DFT (PBE) run on (010)-oriented GeSi₅ surface (Imm2, No. 44), slab thickness 17.4 Å, H-passivated finished: EA = 3.6 eV
r2SCAN meta-GGA run on half-Heusler YAuSn (F-43m), (110) surface, 4.7 Å film finished: EA = 3.5 eV
optB88-vdW run on (101̄0)-oriented WZ AsGa surface, 3.5 Å thick film finished: EA = 3.7 eV [observed: AsGa (F-43m): electron affinity 4.07 eV (300 K)]
PBEsol+D3 run on alpha-Ga2O3 (R-3c), (0001) surface, 9.0 Å film finished: EA = 3.9 eV [observed: Ga2O3 (C2/m): electron affinity 4 eV (approximate)]
vdW-DF-cx run on MoSSe (P3̄m1, No. 164), two-dimensional crystal, 2 layers thick finished: EA = 3.8 eV
DFT (PBE) run on Sc2Sb6SeSTe10, sheet (remark: doubtful) finished: EA = 4.0 eV
HSE06 hybrid DFT run on (101̄0)-oriented hexagonal-diamond Ge surface, slab thickness 3.5 Å, H-passivated finished: EA = 3.1 eV
DFT (PBE) run on (112̄0)-oriented As₂GaIn surface (P3m1, No. 156), 4.2 Å thick film finished: EA = 3.6 eV
BLYP run on (001)-oriented scheelite-type GeO₄Zr surface, 7.9 Å thick film finished: EA = 3.5 eV
DFT (PBE) run on Al₂GaN₃, film, in (010) orientation,, ≈14-Å-thick layer, film plane {110} in the underlying cubic frame, outermost Al exchanged for Sc finished: EA = 1.9 eV
DFT (PBEsol) run on (010)-oriented Cd₂Se₃TeZn₂ surface (Cm, No. 8), 10.5 Å thick film finished: EA = 4.1 eV
DFT-LDA run on Ge₂SSe (P2₁/m, No. 11), two-dimensional crystal, 3 layers thick finished: EA = 3.9 eV
MS2 run on (101̄0)-oriented wurtzite GaP surface (P6₃mc, No. 186), 13.3 Å thick film finished: EA = 3.8 eV [observed: GaP (F-43m): electron affinity 3.8 eV]
WC run on (101̄0)-oriented Al₅GaN₆ surface (P31m, No. 157), 14.1 Å thick film finished: EA = 2.8 eV
DFT (PBEsol) run on (112̄0)-oriented Al₂CTe surface (R3m, No. 160), 3.6 Å thick film finished: EA = 3.6 eV
PBE+D3(BJ) run on P₂Se₃ (P2₁/c, No. 14), two-dimensional crystal, 2 layers thick finished: EA = 3.7 eV
DFT-LDA run on (112̄0)-oriented CuPt-ordered GaInSb₂ surface, 4.5 Å thick film finished: EA = 4.0 eV
PBE+D3 run on Al₂SSe (P6₃mc, No. 186), two-dimensional crystal, 3 layers thick (remark: doubtful) finished: EA = 4.1 eV
DFT (PBE) run on (100)-oriented AgAs₂CuS₂ surface (Pmn2₁, No. 31), 7.8 Å thick film finished: EA = 5.0 eV
DFT (PBEsol) run on zinc-blende SnC (F-43m), (110) surface, 7.1 Å film, hydrogen-capped finished: EA = 2.5 eV
r2SCAN+D3(BJ) run on Ga₂SSe (Cm, No. 8), two-dimensional crystal, 1 monolayer finished: EA = 3.6 eV
DFT (PBE) run on (112̄0)-oriented PtSeTe surface (P3m1, No. 156), 3.9 Å thick film finished: EA = 4.1 eV
PBE+D3(BJ) run on Bi2SeTe2 (R3m), sheet, 2 layers (remark: doubtful) finished: EA = 5.0 eV
DFT (PBE) run on wurtzite AlP (P63mc), (10-10) surface, 16.8 Å film finished: EA = 3.9 eV